Q: What does PBEsol give for rhombohedral potassium niobate [R3m] (remark: without LO-TO splitting)?
A: The highest phonon wavenumber at q = 0 (without LO–TO splitting) is 566 cm^-1.
Experiment gives it a highest zone-centre phonon of 600 cm⁻¹ (A1(TO) frequency).

Q: What does PBE give for niobium phosphide [I41md] (at 2 GPa) (remark: without LO-TO splitting)?
A: The highest phonon wavenumber at q = 0 (without LO–TO splitting) is 386 cm^-1.
Measurements on NbP (I41md) at ambient pressure find a highest zone-centre phonon of 391 cm⁻¹ (single crystal, Raman at room temperature).

Task: estimate the PET-OMat-S (machine-learned potential) result for NiRuAl6 [P-6m2] (remark: without LO-TO splitting).
Answer: highest phonon wavenumber at q = 0 (without LO–TO splitting) 397 cm^-1

Q: What does r2SCAN+D4 give for Mg2ZnO3 [P-3m1] (+1.6% [0001] uniaxial strain) (remark: without LO-TO splitting)?
A: The highest phonon wavenumber at q = 0 (without LO–TO splitting) is 634 cm^-1.

Task: estimate the MACE-MPA-0 (machine-learned potential) result for Al2NP [R3m] (remark: without LO-TO splitting).
Answer: highest phonon wavenumber at q = 0 (without LO–TO splitting) 638 cm^-1

Task: estimate the MACE-MPA-0 (machine-learned potential) result for Ni3Cu3Sn2 [Pm] (remark: without LO-TO splitting).
Answer: highest phonon wavenumber at q = 0 (without LO–TO splitting) 218 cm^-1

Q: What does PET-OMat-S (machine-learned potential) give for PtAg2Au3 [P4mm] (remark: without LO-TO splitting)?
A: The highest phonon wavenumber at q = 0 (without LO–TO splitting) is 165 cm^-1.

Q: What does LDA give for 2H-molybdenum ditelluride (remark: without LO-TO splitting)?
A: The highest phonon wavenumber at q = 0 (without LO–TO splitting) is 295 cm^-1.
When it is measured, the highest zone-centre phonon is 290 cm⁻¹ (micro-Raman).

Q: What does rigid-ion Morse (force field) give for SnGeO4 [P21/c] (+0.8% biaxial strain parallel to (001)) (remark: without LO-TO splitting)?
A: The highest phonon wavenumber at q = 0 (without LO–TO splitting) is 847 cm^-1.

Q: What does PBE+D3(BJ) give for trigonal selenium [P3221] (remark: without LO-TO splitting)?
A: The highest phonon wavenumber at q = 0 (without LO–TO splitting) is 203 cm^-1.
In experiments on it, the highest zone-centre phonon is 237 cm⁻¹ (trigonal selenium, single crystal, A1, Raman).

Task: estimate the PET-OMat-S (machine-learned potential) result for PtNiGeSi [Pm] (remark: without LO-TO splitting).
Answer: highest phonon wavenumber at q = 0 (without LO–TO splitting) 402 cm^-1

Q: What does SevenNet-0+D3(BJ) (machine-learned potential) give for Ga2GeSiO7 [Cm] (remark: without LO-TO splitting)?
A: The highest phonon wavenumber at q = 0 (without LO–TO splitting) is 1089 cm^-1.

Task: estimate the SevenNet-0 (machine-learned potential) result for skutterudite iridium triantimonide (-1.6% [111] uniaxial strain) (remark: without LO-TO splitting).
Answer: highest phonon wavenumber at q = 0 (without LO–TO splitting) 178 cm^-1

Task: estimate the AM05 result for HfTaC2 [P4/mmm] (remark: without LO-TO splitting).
Answer: highest phonon wavenumber at q = 0 (without LO–TO splitting) 648 cm^-1

Q: What does r2SCAN give for a sheet of YZrCl2 (remark: without LO-TO splitting)?
A: The highest phonon wavenumber at q = 0 (without LO–TO splitting) is 300 cm^-1.

Task: estimate the Tersoff (force field) result for GeSi7 [P-43m] (-2.25% biaxial strain in the (001) plane, other dimensions held) (remark: without LO-TO splitting).
Answer: highest phonon wavenumber at q = 0 (without LO–TO splitting) 562 cm^-1

Task: estimate the PBEsol result for Co3PbN [Pm-3m] (remark: without LO-TO splitting).
Answer: highest phonon wavenumber at q = 0 (without LO–TO splitting) 478 cm^-1

Q: What does PET-OMat-S+D3(BJ) (machine-learned potential) give for In8Se5S3 [Cm] (remark: without LO-TO splitting)?
A: The highest phonon wavenumber at q = 0 (without LO–TO splitting) is 277 cm^-1.

Q: What does GFN1-xTB (tight binding) give for SiGe [P-6m2] (remark: without LO-TO splitting)?
A: The highest phonon wavenumber at q = 0 (without LO–TO splitting) is 435 cm^-1.
Experimentally, Si0.5Ge0.5 (diamond-type random alloy, Fd-3m) has a highest zone-centre phonon of 490 cm⁻¹ (film, 300 K, Raman scattering).

Q: What does MACE-MPA-0 (machine-learned potential) give for Sc2RuBiO6 [R3] (remark: without LO-TO splitting)?
A: The highest phonon wavenumber at q = 0 (without LO–TO splitting) is 547 cm^-1.

Task: estimate the CHGNet 0.3.0 (machine-learned potential) result for GeWO5 [Pmm2] (remark: without LO-TO splitting).
Answer: highest phonon wavenumber at q = 0 (without LO–TO splitting) 963 cm^-1

Task: estimate the PBEsol result for SrCaF4 [R-3m] (remark: without LO-TO splitting).
Answer: highest phonon wavenumber at q = 0 (without LO–TO splitting) 324 cm^-1

Q: What does SevenNet-l3i5 (machine-learned potential) give for CuSnAl4O8 [C2/m] (remark: without LO-TO splitting)?
A: The highest phonon wavenumber at q = 0 (without LO–TO splitting) is 649 cm^-1.

Q: What does PBE give for magnesium silicon arsenide [Pna21] (remark: without LO-TO splitting)?
A: The highest phonon wavenumber at q = 0 (without LO–TO splitting) is 388 cm^-1.